Simulation summary

[PBEsol] MnPS3 in C2/m: Mn spin magnetic moment m_s = 4.06 Bohr magnetons; vs observed: ordered moment = 4.43 μB (for Mn, by neutron diffraction)
[PBEsol] scheelite-type LiGdF4: Gd spin magnetic moment m_s = 6.81 Bohr magnetons
[BEEF-vdW] KIn(TeO3)2 in Pnma: lattice parameter a = 13.682 Å, unit-cell edge length b = 5.934 Å, unit cell dimension c = 8.691 Å; vs observed: a = 13.304, b = 5.834, c = 8.251 Å (298 K, diffraction, on the paper's own axes)
[revTPSS] double perovskite La2MgTiO6: enthalpy of formation = -3.3 eV/atom
[LAK] rock-salt CeN: volume per atom = 17 A^3/atom; vs observed: volume = 15.73 Å³/atom (diffraction)
[revPBE+D3] post-perovskite CaIrO3: enthalpy of formation = -1.7 eV/atom
[revPBE+D3, Reuss's bound, as under hydrostatic pressure] KCN in Pmmn: bulk elastic modulus = 14 GPa; vs observed: KCN (cubic, Fm-3m): bulk modulus = 14.3 GPa (single crystal, 298 K, derived from single-crystal elastic constants)
[r²SCAN+rVV10] RuIn3 in P42/mnm: E_coh = 3.89 eV/atom